1. GaInB6N8 [Pmm2], under 1 GPa pressure: DFT-HSE06 theoretical smallest valence-to-conduction band gap at the same k-point 2.034 eV
2. hafnium(IV) oxide [P4_2/nmc], +3% shear deformation between [001] and [110]: r2SCAN0 theoretical smallest valence-to-conduction band gap at the same k-point 7.598 eV; vs observed: unstrained HfO2 (monoclinic, P21/c): smallest direct gap = 5.61 eV (powder, 300 K, diffuse reflectance)
3. brookite TiO2 [Pbca], +1.5% uniaxial strain along [100], other dimensions held: TM theoretical smallest valence-to-conduction band gap at the same k-point 2.380 eV; vs observed: unstrained TiO2 (brookite, Pbca): band gap = 3.2 eV (approximate)
4. PbHSeBr [P6_3mc]: DFT-HSE06 theoretical smallest valence-to-conduction band gap at the same k-point 3.492 eV